BaPSe3 (P21/c, no. 14), +1.6% uniaxial strain along [001] | DFT-PBE | theoretical band gap: 2.1 eV
CaCdCl4 (C2/m, no. 12) | PBE+D3(BJ) | volume: 26 Å³ per atom
Ga2NSb (P3m1, no. 156) | DFT-PBE | density: 6.034 g/cm^3 | mean nearest-neighbour distance: 2.310 Å | unit cell dimension a: 3.189 Å | ⟨d_NN⟩ (Sb site, 4-fold coordination): 3.103 Å
HfTi3Nb2N6 (P3m1, no. 156) | DFT-r2SCAN | electronic density of states near the Fermi level (within about 0.4 eV): 0.414 states/eV per atom
Cu4In3GaO8 (P2/m, no. 10), +3% uniaxial strain along [100], other dimensions held | DFT-PBEsol (remark: doubtful: the gap is so narrow that the bands may be inverted) | hole effective mass (harmonic mean over directions): 2.752 m_0
Mn5S4Se (Cm) | MACE-MPA-0 (machine-learned potential) (remark: without LO-TO splitting) | ω_max(Γ): 261 cm^-1
FeIn2O4 (Imma, no. 74) | PBE+U | formation enthalpy: -1.8 eV per atom
Na2FeS2O6 (C2/m) | PBE+U | volume: 13 Å³ per atom
Ge2SbAlTe5 (P3m1, no. 156), +2% biaxial strain in the (0001) plane | rev-vdW-DF2 | volume: 29 Å³ per atom
InScSTe2, two-dimensional crystal, +1% biaxial strain in its plane | DFT-HSE06 | theoretical direct band gap: 1.835 eV
TaNb4VN6 (P4/mmm, no. 123), at 5 GPa | DFT-PBEsol | unit cell dimension a: 3.054 Å | lattice constant c: 12.96 Å | density: 9.444 g/cm^3 | mean nearest-neighbour distance: 2.115 Å | shortest Nb–neighbor distance in the first coordination shell: 2.096 Å | maximum first-shell bond length around niobium: 2.259 Å
ordered NiGe0.25Si0.75 (R3, no. 146) | DFT-PBE | formation enthalpy: -0.3 eV per atom
argutite (germania) | PBE+D3 | formation enthalpy: -1.7 eV per atom [lab value: formation enthalpy = -580.1 kJ/mol (298.15 K)]
Hf2ZrMoN4 (P3m1, no. 156), +2% biaxial strain in the (0001) plane | rev-vdW-DF2 | electronic density of states near the Fermi level (within about 0.2 eV): 0.364 states/eV per atom
Na2Bi2S3Se (Imm2, no. 44) | HSE06@PBE | theoretical band gap: 1.1 eV
Zr2N2O (P1, no. 1), -4.5% uniaxial strain along [001] | HSE06@PBE | theoretical direct band gap: 3.135 eV